Simulation summary

Calculations on the rubidium yttrium cadmium nitride RbYCdN$_2$ (P222, #16) ((100) biaxial strain, ε = +1.2%) with PBEsol yield an average volume per atom of 25 Å^3/atom.
With PBEsol, we obtain for Zr$_3$SiO$_8$ (R$\bar{3}$m, #166) a ρ of 5.719 g/cc, a nearest-neighbor distance averaged over all atoms of 1.898 Å, an a-axis length of 6.907 Å, a lattice parameter c of 9.060 Å and an average distance from the Zr site to its 6 nearest neighbors of 2.183 Å.
With HSE06, we obtain for Ba2TiSnO6 (P4mm) a computed min. direct gap of 4.212 eV.
With PBE+D3(BJ), we obtain for Cd$_2$ZnS$_2$Se (P3m1, #156) a polycrystalline shear modulus in the Voigt-Reuss-Hill approximation of 17.04 GPa, a modulus of elasticity (Hill average) of 46.49 GPa, a C$_{11}$ of 82.86 GPa, a C$_{12}$ of 42.51 GPa and a C$_{13}$ of 41.03 GPa.
With MACE-MPA-0+D3(BJ) (machine-learned potential), we obtain for WMo3S5Se3 (Cm) (+0.8% biaxial strain in the (100) plane) an average volume per atom of 19 Å^3/atom.
With optB88-vdW, we obtain for Nb$_2$S$_3$Se (P3m1, #156) a formation energy from the elements of -1.2 eV atom⁻¹.
With PBEsol, we obtain for the niobium molybdenum oxide NbMoO$_5$ (Amm2, #38) a spin polarization P close to the Fermi level of 10.92 % and a largest atomic spin magnetic moment of 0.492 μ_B.
Calculations on anatase-type zirconia (uniaxial strain ∥ [001]: -1.5%) with PBEsol (remark: without LO-TO splitting) yield a highest Γ-point phonon frequency of 612 cm⁻¹. Experiment gives unstrained ZrO2 (monoclinic, P21/c) a highest zone-centre phonon of 757 cm⁻¹ (highest Raman-active mode, Raman spectroscopy).
Calculations on CoPt$_2$Cu intermetallic (R3m, #160) with PBEsol yield a formation energy from the elements of 0.0 eV atom⁻¹.
With PBEsol, we obtain for the bismuth copper sulfide BiCu$_3$S$_3$ (R$\bar{3}$, #148) ((0001) biaxial strain, ε = +1.6%) an ε$_⊥$ (normal to the (0001) plane) of -1.362 %.
Calculations on Cd4ZnSe5 (I-4m2) with HSE06 yield a computed min. direct gap of 1.616 eV.
Calculations on Zr5Te4 (I4/m) with MACE-MPA-0 (machine-learned potential) yield an average volume per atom of 26 Å^3/atom. As measured, it has a volume of 24.74 Å³/atom (293 K, diffraction).
Calculations on the yttrium scandium indium nitride YSc$_2$InN$_4$ (I$\bar{4}$m2, #119) (uniaxial strain ∥ [001]: -2%) with PBEsol yield a lowest optical-branch frequency at the BZ center (negative for an imaginary mode) of 130.1 cm⁻¹.
With PBE+U, we obtain for the manganese nickel molybdenum oxide MnNiMo$_2$O$_8$ (C2/m, #12) a magnetic moment per atom of 0.6 μB per atom.
Calculations on L12 Fe$_3$Pt with PBEsol yield a D(E) averaged from about 0.2 eV below to about 0.2 eV above E$_F$ of 1.154 states/eV per atom, a spin polarization P close to the Fermi level of -35.62 %, a polycrystalline shear modulus in the Voigt-Reuss-Hill approximation of 62.16 GPa, a modulus of elasticity (Hill average) of 167.6 GPa, a C$_{11}$ of 220.8 GPa and a C$_{12}$ of 164.9 GPa.
With LAK, we obtain for the niobium titanium oxide NbTi$_3$O$_8$ (C2/m, #12) (remark: doubtful: it includes the strain energy of another functional's geometry) a formation energy from the elements of -3.2 eV atom⁻¹.
With PBE, we obtain for GeTi$_3$O$_8$ (P$\bar{4}$m2, #115) a computed energy gap of 2.1 eV.
With PET-OMat-S (machine-learned potential), we obtain for NbNiCu$_2$ intermetallic (F$\bar{4}$3m, #216) a C$_{44}$ of 76.21 GPa, a Poisson's ratio (Voigt–Reuss–Hill average) of 0.427, a longitudinal sound velocity v$_l$ (polycrystalline) of 4.827 km/s, a shear sound speed (polycrystalline) of 1.722 km/s and a Debye temperature derived from elastic moduli of 246.4 K.
Calculations on rock-salt cadmium sulfide with HSE06+D3(BJ) yield a computed energy gap of 1.3 eV. In the lab, CdS (β) shows a band gap of 2.5 eV (single crystal).
With PBEsol, we obtain for the magnesium zinc oxide Mg$_3$Zn$_2$O$_5$ (R$\bar{3}$m, #166) a computed energy gap of 2.2 eV.
With PBEsol, we obtain for the tungsten molybdenum silicide WMoSi$_4$ (C2/m, #12) an average volume per atom of 13 Å^3/atom.
With LDA, we obtain for the palladium platinum germanide PdPtGe$_2$ (Pmn2$_1$, #31) (remark: doubtful: it includes the strain energy of another functional's geometry) a formation energy from the elements of -0.5 eV atom⁻¹.
Calculations on wurtzite SiGe (P63mc) (+0.8% biaxial strain in the (10-10) plane) with GFN1-xTB (tight binding) yield an E(ε) − E(0) of 1.364 meV atom⁻¹ and a mean in-plane stress (negative in compression) of 1.165 GPa.
Calculations on a sheet of GeS (+1.2% biaxial strain in its plane) with LDA yield an orientationally averaged effective hole mass (harmonic average) of 0.613 m0.
With vdW-DF-cx, we obtain for CoPd intermetallic (C2/m, #12) a computed energy gap of 0.0 eV. In experiments on Pd0.5Co0.5 (alloy), the band gap is 0 eV (metallic, no gap).
With r2SCAN, we obtain for La$_2$GeSiO$_7$ (Cm, #8) a ρ of 4.851 g/cc, a nearest-neighbor distance averaged over all atoms of 1.810 Å, an a-axis length of 7.355 Å, a length of lattice vector b of 9.555 Å, a lattice parameter c of 4.868 Å and a conventional unit-cell parameter β of 101.0 degrees.
With PBE, we obtain for Cd$_4$SeTe$_3$ (I$\bar{4}$2m, #121) (lattice fixed to that of Hg$_4$SeTe$_3$) a computed energy gap of 0.5 eV.
With r2SCAN, we obtain for WS3 (Pm-3m) (+4.5% biaxial strain in the (001) plane, other dimensions held) an E(ε) − E(0) of 70.97 meV atom⁻¹ and a mean in-plane stress (negative in compression) of 8.920 GPa.
Calculations on zinc-blende cadmium telluride (F$\bar{4}$3m, #216) (-3% (001) biaxial strain, out-of-plane dimension fixed) with Stillinger-Weber (force field) (remark: without LO-TO splitting) yield a highest Γ-point phonon frequency of 216 cm⁻¹. In the lab, unstrained CdTe (F-43m) shows a highest zone-centre phonon of 141 cm⁻¹ (Raman scattering).
With r²SCAN+D3(BJ), we obtain for Al3BN4 (P-43m) a computed energy gap of 4.0 eV.
Calculations on ScGaS3 (P3m1) (at 1.5 GPa) with HSEsol yield a computed min. direct gap of 2.370 eV.
Calculations on the tantalum niobium nitride TaNbN$_2$ (Imm2, #44) with LDA (remark: doubtful) yield an orientationally averaged effective hole mass (harmonic average) of 0.797 m0.